Simulation summary

formula	symmetry	case	method	remark	result	experiment
monoclinic RaTe2	C2/c	-	DFT-PBEsol	-	transverse acoustic velocity v_T in polycrystalline form 1.260 km/s; θ_D^el 121.3 K	-
Ca2ZnAuN	P4/mmm	-	DFT-HSE06	-	theoretical band gap 0.00 eV	-
rhombohedral Mg2NH	R-3m	-	DFT-r2SCAN	-	theoretical band gap 1.51 eV	-
monoclinic Rb4PdPtSe4	C2/m	-	DFT-HSE06	-	theoretical band gap 1.70 eV	-
trigonal Zn3S2Se	P3m1	+3% biaxial strain in the (0001) plane	DFT (LDA)	-	cell volume per atom 20.2 Å³ per atom	-
tetragonal CsCl2	I4/mmm	-1.5% uniaxial strain along [100]	DFT-r2SCAN	-	unit-cell edge length c 20.75 angstrom; crystallographic density D_x 2.879 g cm⁻³; ⟨d_NN⟩ 2.792 angstrom; shortest Cl–X distance (X in the first shell) 2.173 angstrom; longest Cl bond length in the first coordination shell 2.751 angstrom; ⟨ε_⊥⟩ 0.432 %	-
Ti2GaAl	Fm-3m	-	DFT-PBEsol	-	enthalpy of formation -0.30 eV per atom	-
tetragonal Zn2Cu	P4/nmm	-3.6% biaxial strain in the (001) plane	DFT-HSE06	-	electronic density of states near the Fermi level (within about 0.2 eV) 0.176 states/eV per atom	-
tetragonal Y4Au3Li	P4/mmm	+1.2% biaxial strain in the (001) plane	vdW-DF-C09	-	cell volume per atom 22.6 Å³ per atom	-
cubic Cs6OTe2	Fm-3m	-	DFT-r2SCAN	-	average electron effective mass 0.36 m_e	-
trigonal In2AlNSb2	P3m1	at 2 GPa	DFT-r2SCAN	doubtful	ρ(300 K) 91.5 μΩ cm	-
tetragonal Al2PBi	I-42d	-	DFT-r2SCAN	-	crystallographic density D_x 4.785 g cm⁻³; ⟨d_NN⟩ 2.479 angstrom; lattice parameter a 5.912 angstrom; unit-cell edge length c 11.67 angstrom; mean distance between the aluminum site and the 4 closest atoms 2.559 angstrom	-
ZnGaSn	Fmmm	-	DFT-r2SCAN	-	electronic density of states near the Fermi level (within about 0.2 eV) 0.363 states/eV per atom; direction-averaged ω_p 9.290 eV; bulk resistivity × MFP, directional mean 7.928 10⁻¹⁶ Ω m²	-
tetragonal Ta3Mo2	I4/mmm	-	HLE17	-	electronic density of states near the Fermi level (within about 0.2 eV) 0.784 states/eV per atom	-
L12 Fe3Ge	-	-3% uniaxial strain along [111]	SevenNet-0 (machine-learned potential)	-	cell volume per atom 12.0 Å³ per atom	unstrained Fe3Ge (P63/mmc): volume 12.21 Å³/atom (diffraction)
rutile SnO2	P42/mnm	-3% biaxial strain in the (110) plane	RS-DDH	-	theoretical band gap 4.03 eV	SnO2 (P42/mnm): band gap 3.6 eV (n-type)
tetragonal B2PAs	I-42d	-0.8% biaxial strain in the (100) plane	PBE0-1/3	-	theoretical band gap 2.91 eV	-
trigonal In2AlP2As	P3m1	-	N12	-	second-order elastic constant C13 38.33 GPa; second-order elastic constant C33 138.7 GPa; second-order elastic constant C44 32.94 GPa; VRH Poisson's ratio 0.277; empirically estimated Vickers hardness 5.680 GPa; polycrystalline P-wave velocity 5.184 km/s	-
monoclinic K2SnHfSe4	P2/m	-	r2SCAN+SOC	-	cell volume per atom 28.2 Å³ per atom	-
CaY2InS	P4/mmm	-	DFT-PBEsol	-	enthalpy of formation -0.97 eV per atom	-
tetragonal RuRh4Al5	P4/mmm	on the lattice of RuCo4Al5	optB88-vdW	-	theoretical band gap 0.00 eV	-
orthorhombic HfZr2TiO8	Cmmm	-	DFT-HSE06	-	theoretical smallest direct gap 4.239 eV	-
hexagonal close-packed Ir	-	-	PET-OMAD-S (machine-learned potential)	-	Voigt–Reuss–Hill shear modulus 178.5 GPa; E_Hill 459.8 GPa; energy relative to the face-centred cubic (fcc) structure 76.10 meV per atom; VRH Poisson's ratio 0.288; polycrystalline P-wave velocity 5.134 km/s; transverse acoustic velocity v_T in polycrystalline form 2.802 km/s	Ir (A1 (fcc), Fm-3m): shear modulus 208.88 GPa; Ir (Fm-3m): Young's modulus 520 GPa (291 K), Poisson's ratio 0.26, longitudinal speed of sound 5.32 km/s (polycrystal), transverse speed of sound 3042 m/s (polycrystal, 293 K)
cubic ZrFeIrIn	F-43m	on the lattice of TiFeIrIn	SOGGA	-	electronic density of states near the Fermi level (within about 0.2 eV) 0.183 states/eV per atom; avg. Fermi velocity v_F 2.759 10⁵ m/s; highest spin moment of any atom 0.000 μB	-
monoclinic Li2YAlSeS3	Pm	on the lattice of Li2YScSeS3	DFT-r2SCAN	-	theoretical band gap 1.81 eV	-
CaAg2SiSeS3	P1	-	TM	doubtful: it relaxed to a cell whose proportions differ from the given one's by over 8%	enthalpy of formation -0.81 eV per atom	-
tetragonal Mg2CuInSe4	I-42m	on the lattice of Mg2CuGaSe4	r2SCAN+D3(BJ)	-	theoretical smallest direct gap 1.320 eV	-
tetragonal Ta3W2Co	P4/mmm	-	SevenNet-l3i5 (machine-learned potential)	-	second-order elastic constant C44 60.26 GPa; VRH Poisson's ratio 0.400; polycrystalline P-wave velocity 4.372 km/s; transverse acoustic velocity v_T in polycrystalline form 1.785 km/s; θ_D^el 238.1 K	-
SrAlF6	Fm-3m	-	DFT (LDA)	-	electronic density of states near the Fermi level (within about 0.2 eV) 1.633 states/eV per atom	-
tetragonal In5P3Sb2	I-4m2	-	DFT-HSE06	-	theoretical smallest direct gap 0.520 eV	-
CaCdCu4O6	Pmm2	-1.5% biaxial strain in the (100) plane	DFT-r2SCAN	-	lattice parameter a 4.075 angstrom; unit-cell parameter b 9.864 angstrom; unit-cell edge length c 3.501 angstrom; crystallographic density D_x 5.932 g cm⁻³; longest Cu bond length in the first coordination shell 2.040 angstrom; strain along the (100) plane normal 0.883 %	-
NiPd4Al5	P4/mmm	-	PET-OMat-S (machine-learned potential)	-	cell volume per atom 14.1 Å³ per atom	-